DFT-r2SCAN gives Mn [Im-3m] (remark: doubtful: it includes the strain energy of another functional's geometry) a total energy with respect to the P4132 structure of 62.75 meV per atom.
DFT-PBEsol gives orthorhombic NbWSi4 [Amm2, #38] (ε_biax = +1.2% in the (010) plane) (remark: doubtful) a total energy per atom referenced to zero strain of 3.926 meV per atom.
DFT-PBEsol gives an ultrathin sheet of MnGaAlS4 (with the lattice vectors of MnGaAlSe4) a N(E) within ~0.2 eV of EF of 0.253 states/eV per atom, a degree of spin polarisation around EF of 20.91 % and a maximum site-projected spin moment of 3.941 μB.
PET-OMat-S (machine-learned potential) predicts that rhombohedral Al2PAs [R3m, #160] has a GH of 42.78 GPa, an aggregate Young's modulus Y (VRH) of 107.5 GPa, an elastic stiffness coefficient c11 of 138.4 GPa, an elastic stiffness coefficient c12 of 45.62 GPa, an elastic stiffness coefficient c13 of 37.00 GPa and an elastic stiffness coefficient c33 of 147.8 GPa.
DFT-PBEsol predicts that BaO2 [Cmmm] has a mean atomic volume of 16.4 Å^3/atom. Experimentally, BaO2 (I4/mmm) has a volume of 16.52 Å³/atom (diffraction).
DFT-PBE predicts that rhombohedral B5AlN6 [R3, #146] has a mean atomic volume of 6.7 Å^3/atom.
DFT-PBE gives orthorhombic InCuNiSn [Pmm2, #25] (remark: doubtful: it includes the strain energy of another functional's geometry) a formation energy from the elements of 0.04 eV per atom.
DFT-PBEsol predicts that ceria (CeO2) [Fm-3m] (+2% biaxial strain in the (111) plane) has a mean atomic volume of 13.3 Å^3/atom. In experiments on unstrained CeO2 (Fm-3m), the volume is 13.20 Å³/atom (diffraction).